DFT results

Ga2PAs in Cm; GFN1-xTB (tight binding); volume 23.2 Å³ per atom
InGa2Al3Sb6 in P31m; GGA-PBE; bulk modulus 46 GPa
PdAu2In3 in R3m; RPBE; theoretical band gap 0.00 eV
TiSiO4 in Pmn21; MACE-MPA-0 (machine-learned potential); formation energy -2.93 eV per atom
InGa3SeS3 in P3m1; rSCAN; theoretical band gap 1.53 eV
ZnSO4 in F-43m; DFT-LDA; theoretical smallest direct gap 5.096 eV
wurtzite GaAs; Tersoff (force field); volume 22.6 Å³ per atom; vs experiment: GaAs (F-43m): volume = 22.59 Å³/atom (diffraction)
GaScAl2O6 in R3, -0.75% biaxial strain in the (0001) plane; AM05; electron effective mass 0.47 electron masses
Lu2GaInO6 in P-6m2; MACE-MPA-0+D3(BJ) (machine-learned potential); elastic constant C44 84.50 GPa; Poisson's ratio (Hill average) 0.322; longitudinal speed of sound in a polycrystal 5.556 km/s; transverse speed of sound in a polycrystal 2.850 km/s; elastic Debye temperature 405.8 K
V3SSe2Te3, atomically thin sheet, using the Pt3SSe2Te3 cell parameters; GGA-PBEsol; spin polarisation near the Fermi level 78.10 %; largest spin moment on one atom 1.481 μB
AlBN2 in Pmc21, +3% axial strain along [100] at fixed cross-section; GGA-PBEsol; energy relative to the unstrained cell 10.28 meV/atom; uniaxial stress, positive in tension 13.46 GPa
BaCaMoWO8 in I-4; GGA-PBEsol; electron effective mass 2.27 electron masses